DFT results

## CaLa2Ga3 in P4/mmm
DFT-LDA results
remark: without LO-TO splitting
highest-frequency Γ mode without LO–TO splitting: 183 1/cm

## rocksalt calcium monotelluride in Fm3̄m, P = 1.5 GPa
r²SCAN results
remark: without LO-TO splitting
highest-frequency Γ mode without LO–TO splitting: 170 1/cm

## MgSrZn₅ in I4̄m2
GGA-PBEsol results
remark: without LO-TO splitting
highest-frequency Γ mode without LO–TO splitting: 309 1/cm

## Co₃Zn in P4/mmm
r²SCAN results
remark: without LO-TO splitting
highest-frequency Γ mode without LO–TO splitting: 279 1/cm

## Gd2Si2O7 in C2/m, +1.5% biaxial strain in the (100) plane, other dimensions held
HSE results
remark: without LO-TO splitting
highest-frequency Γ mode without LO–TO splitting: 1060 1/cm

## BaCa3Zn4Ge4 in C2/m, -0.8% uniaxial strain along [001]
GGA-PBEsol results
remark: without LO-TO splitting
highest-frequency Γ mode without LO–TO splitting: 240 1/cm

## Mg₂SSe in I4̄2d
r²SCAN results
remark: without LO-TO splitting
highest-frequency Γ mode without LO–TO splitting: 337 1/cm

## LaC₃O₆H₃ in R3m
r²SCAN results
remark: without LO-TO splitting
highest-frequency Γ mode without LO–TO splitting: 3023 1/cm

## C11b AlCr₂, uniaxially strained by +2% along [100]
HSE12 results
remark: without LO-TO splitting
highest-frequency Γ mode without LO–TO splitting: 447 1/cm

## NiV₄ in C2/m
r²SCAN results
remark: without LO-TO splitting
highest-frequency Γ mode without LO–TO splitting: 305 1/cm

## Ag₂Al₂Se₃Te in C2, under biaxial strain of -1% in the (001) plane
GGA-PBEsol results
remark: without LO-TO splitting
highest-frequency Γ mode without LO–TO splitting: 353 1/cm

## AlCuIrZr in F4̄3m
r²SCAN results
remark: without LO-TO splitting
highest-frequency Γ mode without LO–TO splitting: 267 1/cm

## La₃S₆Sc in P3m1
PET-OMAD-S+D3(BJ) (machine-learned potential) results
remark: without LO-TO splitting
highest-frequency Γ mode without LO–TO splitting: 335 1/cm

## Ag₅Li in Pmmm, fixed Ag₅Cu cell
MACE-MPA-0 (machine-learned potential) results
remark: without LO-TO splitting
highest-frequency Γ mode without LO–TO splitting: 310 1/cm

## BMg₂N₃Zn in P6₃/mmc
SevenNet-0 (machine-learned potential) results
remark: without LO-TO splitting
highest-frequency Γ mode without LO–TO splitting: 1842 1/cm

## AgNaRb₂S₄Ti in C222
r²SCAN results
remark: without LO-TO splitting
highest-frequency Γ mode without LO–TO splitting: 417 1/cm

## half-Heusler CoSnV
HSE results
remark: without LO-TO splitting
highest-frequency Γ mode without LO–TO splitting: 274 1/cm

## HfTiAg2 in P4mm
HSE results
remark: without LO-TO splitting
highest-frequency Γ mode without LO–TO splitting: 254 1/cm

## AlIrMgZr in F4̄3m
HSE results
remark: without LO-TO splitting
highest-frequency Γ mode without LO–TO splitting: 341 1/cm

## HMgPRa in P3m1, +1% biaxial (0001) strain at constant perpendicular cell length
HSEsol results
remark: without LO-TO splitting
highest-frequency Γ mode without LO–TO splitting: 986 1/cm

## Cd₂Cu₂MgSr in P3̄m1
HSE results
remark: without LO-TO splitting
highest-frequency Γ mode without LO–TO splitting: 201 1/cm

## Li₂S₃Sn in Imm2
PET-MAD-S 1.6 (machine-learned potential) results
remark: without LO-TO splitting
highest-frequency Γ mode without LO–TO splitting: 387 1/cm

## w-BN in P63mc, +2.25% shear strain between [11-20] and [1-100]
HSE results
remark: without LO-TO splitting
highest-frequency Γ mode without LO–TO splitting: 1157 1/cm
lab value: unstrained BN (hexagonal, AA' stacking, P63/mmc): highest zone-centre phonon = 1366 cm⁻¹ (Raman spectroscopy)

## Al₃In₂N₅ in R3m, under biaxial strain of -1% in the (0001) plane
r²SCAN results
remark: without LO-TO splitting
highest-frequency Γ mode without LO–TO splitting: 857 1/cm

## beta1-Cu3Al in Fm-3m, -0.75% uniaxial strain along [111]
BLYP results
remark: without LO-TO splitting
highest-frequency Γ mode without LO–TO splitting: 276 1/cm

## CrMn₂Ni in P4/mmm, uniaxial strain ∥ [100]: +1.5%, transverse dimensions constant
MEAM (force field) results
remark: without LO-TO splitting
highest-frequency Γ mode without LO–TO splitting: 285 1/cm

## GaIn₂Se₂Te in P3m1, uniaxially strained by +0.8% along [112̄0]
r2SCAN+D3(BJ) results
remark: without LO-TO splitting
highest-frequency Γ mode without LO–TO splitting: 258 1/cm

## CaCu₂Se₄Si in I4̄2m
GGA-PBEsol results
remark: without LO-TO splitting
highest-frequency Γ mode without LO–TO splitting: 407 1/cm

## Cl₆CsInSr in P312
PET-MAD-S 1.6 (machine-learned potential) results
remark: without LO-TO splitting
highest-frequency Γ mode without LO–TO splitting: 267 1/cm

## GaNbO₄ (gallium orthoniobate) in P2/c
PET-OMAD-S (machine-learned potential) results
remark: without LO-TO splitting
highest-frequency Γ mode without LO–TO splitting: 795 1/cm

## As₃In₆P₂Sb in P4̄m2
GFN1-xTB (tight binding) results
remark: without LO-TO splitting
highest-frequency Γ mode without LO–TO splitting: 338 1/cm

## Co₂NbRu in P4/mmm
PET-MAD-S 1.6 (machine-learned potential) results
remark: without LO-TO splitting
highest-frequency Γ mode without LO–TO splitting: 251 1/cm